Within LDA, Pd2Au2In3Sn (Amm2) (uniaxially strained by +2.4% along [001]) is found to have a density of states within about 0.4 eV of the Fermi level of 0.328 states/eV per atom and a uniaxial stress, positive in tension of 1.726 GPa.
ordered Hf0.5Zr0.5N (P4/nmm) was studied in PBEsol, where its density of states within about 0.2 eV of the Fermi level equals 0.299 states/eV per atom.
In the lab, PbSe (Fm-3m) shows a bulk modulus of 47.9 GPa (rock salt, 298 K, high-pressure neutron powder diffraction). B1 PbSe was studied in PBEsol, where its bulk modulus equals 54 GPa.
RbCd2AsSe (I-4m2) was studied in PET-OMAD-S+D3(BJ) (machine-learned potential), where its formation energy equals -0.33 eV/atom.
Within PBE, a sheet of AsSbI6 is found to have an ionization potential of 6.15 eV.
TiTaRuCu (P4mm) was studied in PET-OMat-S (machine-learned potential), where its elastic constant C44 equals 77.74 GPa, its Poisson's ratio (Hill average) equals 0.334, its longitudinal speed of sound in a polycrystal equals 5.101 km/s, its transverse speed of sound in a polycrystal equals 2.548 km/s and its elastic Debye temperature equals 344.9 K.
Within r2SCAN, Tl3BiF6 (Fm-3m) (at 2 GPa) is found to have a computed band gap of 1.77 eV.
Within PBEsol, HfSn2GeO8 (Pm) is found to have an electron effective mass of 0.32 m_e.
Within revPBE, ZnAl2O4 spinel (-1.5% biaxial strain parallel to (001)) (remark: doubtful) is found to have a hole mass (harmonic mean over directions) of 0.902 m_e.
InLiO (P4/mmm) ((110) biaxial strain, ε∥ = +4.5%, ε⊥ = 0) was studied in LDA, where its density of states within about 0.2 eV of the Fermi level equals 0.179 states/eV per atom.
Measurements on unstrained LiNbO3 (R3c) find a volume of 10.61 Å³/atom (293 K, diffraction). trigonal LiNbO3 (uniaxially strained by +1% along [1-100]) was studied in PET-MAD-S 1.6 (machine-learned potential), where its volume equals 10.6 Å³/atom.
Sn2GeSi (R3m) (+3.6% biaxial strain in the (0001) plane) was studied in PBE, where its lattice constant a equals 4.502 Å, its lattice constant c equals 20.91 Å, its density equals 4.590 g/cm³, its mean distance to the nearest neighbour equals 2.671 Å, its shortest distance from Sn to its first shell of neighbours equals 2.642 Å and its longest distance from Sn to its first shell of neighbours equals 2.732 Å.
Within r2SCAN, a nanosheet of TiS2 is found to have an electron affinity of 5.74 eV.
Within PET-OMat-S+D3(BJ) (machine-learned potential), Ba3SSe2 (P-6m2) is found to have a bulk modulus of 39 GPa.
PdCu4Al4Sn (Cm) (+1% biaxial strain parallel to (001)) was studied in PBEsol, where its longest distance from Al to its first shell of neighbours equals 3.153 Å and its strain normal to the (001) plane equals -1.019 %.
NiCu (P4/nmm) was studied in optB88-vdW, where its magnetic moment equals 0.19 μB/atom.